Simulation summary

compound & space group & case & theory & remark & result & measured \\
\hline
FeCoAl4 & I4_1/amd & - & r2SCAN & the magnetic order is undecided & largest atomic moment 0.97 μB; magnetisation 0.15 T; size of the spin polarisation at Fermi level 88 %; lead of parallel spins over the best other order 0.0 meV per magnetic atom & - \\
K3CaY3Te7 & P3m1 & - & r2SCAN & - & density 4.38 g/cm³; energy above competing phases 38 meV/atom; cohesive energy 4.02 eV/atom & - \\
Ti2GaN MAX phase & - & - & r2SCAN+DMFT at 600 K with a fixed double counting & - & magnetic ions' share of the states at the poorer edge of the gap by DMFT, taken as 0 if there is no gap or a wide band sets it 0.00 % & - \\
Mn4Zn4Ga & I4/mmm & - & r2SCAN & - & calculated band gap 0.00 eV & - \\
Al12W5O33 & R-3c & - & r2SCAN & - & net moment 0.00 μB per atom & - \\
NaMnAs & P4/nmm & - & r2SCAN+rVV10 & - & volume 20.1 Å³ per atom & volume 20.87 Å³/atom (diffraction) \\
ScVO4 & P2/c & - & HSE06 & - & calculated band gap 3.38 eV & ScVO4 (I41/amd): optical gap 3.49 eV (77 K, lowest band of the luminescence excitation spectrum) \\
Mn6CrO7 & P-4m2 & - & r2SCAN+U & - & net moment 0.00 μB per atom & - \\
CaGaSb2 & P21/c & - & r2SCAN & - & volume 28.5 Å³ per atom & - \\
AgNbO4 & P2_1/c & - & r2SCAN & - & calculated band gap 0.00 eV & - \\
Li3Sr2CaBi3 & P63/mcm & - & HSE06 & - & calculated least direct gap 1.23 eV & - \\
AgTiO2 & C2/m & - & r2SCAN+U & - & density 6.28 g/cm³; energy above competing phases 51 meV/atom; states at Fermi level 0.11 per eV per atom & - \\
RhVS4 & Pca2_1 & - & r2SCAN+rVV10 & - & density 4.73 g/cm³; energy above competing phases 79 meV/atom; cohesive energy 4.60 eV/atom; states at Fermi level 0.41 per eV per atom & - \\
BaNiAlSi2 & P4/nmm & - & r2SCAN & - & energy of formation -0.40 eV per atom & - \\
Ga2WN4 & R-3 & no spin & r2SCAN & - & volume 13.7 Å³ per atom & - \\
Ag2CuPO4 & P2_1/c & - & r2SCAN+rVV10 & - & volume 12.4 Å³ per atom & - \\
GeV2O6 & P42/mnm & - & r2SCAN & - & shear modulus 139 GPa; Young's modulus 353 GPa & - \\
SrCaAu2As2 & P-3m1 & - & r2SCAN+rVV10 & - & bulk modulus 69 GPa & - \\
Cu3GaO3 & R-3m & - & r2SCAN & - & net moment 0.00 μB per atom & - \\
NiB8 & P-1 & - & r2SCAN & - & energy of formation 0.03 eV per atom & - \\
ScMo3Mn2Ru6Ga4 & R-3m & - & r2SCAN & - & bulk modulus 210 GPa & - \\
rhombohedral K2Sn2O3 & R-3m & - & r2SCAN & - & bulk modulus 33 GPa & - \\
Ba4Mo2TcO12 & P6_3mc & - & r2SCAN+U & - & largest atomic moment 1.58 μB; magnetisation 0.00 T; lead of parallel spins over the best other order -49 meV per magnetic atom & - \\
antifluorite Mg2Ge & Fm-3m & - & the RPA on formation and cohesion (on r2SCAN's orbitals) & - & cohesive energy by the RPA 2.58 eV per atom; formation energy by the RPA -0.38 eV per atom & formation enthalpy -115.2 kJ/mol, or -0.398 eV/atom (cubic, 298 K) \\